DFT results

According to PBEsol0, HfZr2TiO8 (space group C222) (+1.6% uniaxial strain along [001]) has a computed band-gap energy of 5.3 eV.
Measurements on AgCl (Fm-3m) find a volume of 21.33 Å³/atom (diffraction). At the PBEsol level, B1 silver(I) chloride (started as rocksalt) shows a mean atomic volume of 20 A^3/atom.
According to SCAN, CoPtAgAl (space group P4mm, #99) has a magnetic moment of 0.4 μB/atom.
At the PBE level, Tm6MnGe2S14 (space group P3) shows a mean atomic volume of 21 A^3/atom.
At the PBEsol level, TaSb2VO10 (space group Amm2) (+1.5% biaxial strain in the (010) plane) shows a computed band-gap energy of 1.1 eV.
At the PBEsol level, Ba2FeNbO6 (BFN) (space group P4/mmm, #123) (-2% biaxial strain in the (001) plane) shows a mean atomic volume of 13 A^3/atom.
At the PBE+U level, CdCoV2O7 (space group Ima2, #46) shows an a-axis length of 6.970 angstrom, a b-axis lattice constant of 9.936 angstrom and a c lattice constant of 7.310 angstrom.
According to PBE+D3(BJ), WMoTe4 (space group Cm, #8) (at 2 GPa) has a computed band-gap energy of 0.6 eV.
At the LDA (VWN) level, a 2D sheet of CuCl (cuprous chloride) (remark: doubtful) shows a hole conductivity effective mass (directional harmonic mean) of 2.868 m_0.
According to r²SCAN, RbKH4N2 (space group Pm, #6) (+1.5% uniaxial strain along [100], other dimensions held) (remark: doubtful) has a hole conductivity effective mass (directional harmonic mean) of 1.952 m_0.
In the lab, LaScO3 (Pnma) shows a volume of 13.31 Å³/atom (diffraction). At the PW91 level, LaScO3 (lanthanum scandium oxide) (space group R-3c, #167) shows a mean atomic volume of 14 A^3/atom.
In the lab, KTaO3 (Pm-3m) shows a volume of 12.69 Å³/atom (298 K, diffraction). At the PBE level, KTaO3 (potassium tantalum oxide) (space group Pm-3m, #221) shows a mean atomic volume of 13 A^3/atom.